Simulation summary

rhombohedral Co4 Ga3 Pb1 (R-3m); DFT (r2SCAN); shear modulus: 57 GPa; Young's modulus: 148 GPa
hexagonal tantalum diboride; r2SCAN+rVV10; shear modulus: 214 GPa; Young's modulus: 526 GPa [experiment: shear modulus = 228 GPa (powder), Young's modulus = 551 GPa]
cubic Hf2 Ir1 (Fd-3m); DFT (r2SCAN); shear modulus: 53 GPa; Young's modulus: 143 GPa
orthorhombic Ag1 Ba1 In4 (Cmcm); DFT (r2SCAN); shear modulus: 22 GPa; Young's modulus: 56 GPa